First-principles data

Ba₂FeTaO₆ (Fm-3m, #225) was studied in r2SCAN, where its enthalpy of formation equals -2.92 eV/atom.
sulvanite Cu₃NbS₄ (P-43m, #215) (temperature: 600, bands: hse06, doping: 21) was studied in r²SCAN's bands fitted to HSE06's (with spin-orbit coupling), where its signed HSE06+SOC energy gap of the underlying bands (negative = overlap) equals 2.59 eV.
SnSbBr (P3m1, #156) was studied in r²SCAN+rVV10, where its enthalpy of formation equals -0.28 eV/atom.
Sr2HgO2Cl2 (C2/m) was studied in DD-r²SCANH with spin-orbit coupling, where its calculated bandgap equals 6.36 eV.
Within a learned potential, quasi-harmonic to first order, on a structure that the potential relaxed and DFT didn't, ZrAs (P6₃/mmc, #194) is found to have a thermal expansion coefficient along the c axis at 300 K from a machine-learned potential of 7.4 ppm/K.
K₂TiOF₄ (P4mm, #99) was studied in HSE06, of the electrons alone, at long wavelengths, where its n_max − n_min equals 0.193 and its refraction index equals 1.468.
ZrTaTc₂ (Fm-3m, #225) was studied in r2SCAN, where its net spin moment equals 0.00 μ_B/atom.
Within r2SCAN, AuTaS₂ (P-6m2, #187) is found to have a net spin moment of 0.00 μ_B/atom.
NbP (I4₁md, #109) was studied in r2SCAN, where its volume equals 16.0 Å³/atom.
Ca₂Pd (I4/mmm, #139) was studied in r²SCAN+rVV10, where its calculated bandgap equals 0.00 eV.
LiMgF₃ (Pnma, #62) was studied in r²SCAN, of the electrons alone, at long wavelengths, where its refraction index equals 1.404 and its n_max − n_min equals 0.001.
Within r²SCAN+rVV10, Na₂MgGeS₄ (Pc, #7) is found to have a volume of 21.7 Å³/atom.
In experiments on BiCl3 (Pna21), the volume is 27.58 Å³/atom (diffraction). BiCl₃ (P6₃/mmc, #194) was studied in r²SCAN+rVV10, where its volume equals 32.2 Å³/atom.
Within the Bethe-Salpeter equation (on r²SCAN's bands), C₄H₂N₂ (P-1, #2) is found to have a Bethe-Salpeter binding energy E_b of the first singlet exciton of 2.007 eV and an exchange splitting between the lowest singlet and triplet excitons of 2131.0 meV.
Within r2SCAN, Li₂In₃ (P4/nmm, #129) is found to have a fraction of incident solar radiation absorbed by a flat surface of 19 %, a negative of the ratio of the real to the imaginary part of the permittivity at 532 nm of 1.44, a reflectance R at λ = 532 nm of 79 %, a daylight transmittance at a film thickness of 10 nm of 18 %, a reflectance contrast between polarisations at 532 nm of 14 points and an E_p,mid/E_p,max of the three principal plasma energies of 1.
Cs₂ThBr₆ (Fm-3m, #225) was studied in r²SCAN+rVV10, where its enthalpy of formation equals -2.08 eV/atom.
perovskite CaPdH₃ (Pm-3m, #221) was studied in PBEsol, where its PBEsol temperature derivative of pressure at constant volume and 300 K equals 3.10 MPa/K.
Within PBE, Li₂CuSi (P6₃/mmc, #194) is found to have a crystal density of 2.94 g cm⁻³, a signed distance to the hull of all other phases (positive above) of 57 meV per atom, a cohesive energy (E_coh) of 3.06 eV/atom and a total DOS at the Fermi energy of 0.50 per eV per atom.
LiBeP (F-43m, #216) was studied in HSE06, where its net spin moment equals 0.00 μ_B/atom.
V₃RhH (Ama2, #40) was studied in r²SCAN+rVV10, where its volume equals 11.1 Å³/atom.
HoAl₃SiC₄ (P3m1, #156) was studied in r2SCAN (remark: 4f moments left out), where its net spin moment equals 0.00 μ_B/atom.
Na3ScF6 (P21/c) was studied in r²SCAN+rVV10 (remark: without LO-TO splitting), where its highest-frequency Γ mode without LO–TO splitting equals 523 cm-1.
half-Heusler MgNiBi (F-43m) was studied in phonons alone in r²SCAN, at 300 K, where its r2SCAN electron mean free path at 300 K equals 11.4 nm.
Within r²SCAN+rVV10, Nd₃Bi₇ (Cmmm, #65) is found to have a crystal density of 10.27 g cm⁻³, a signed distance to the hull of all other phases (positive above) of 75 meV per atom and a total DOS at the Fermi energy of 0.57 per eV per atom.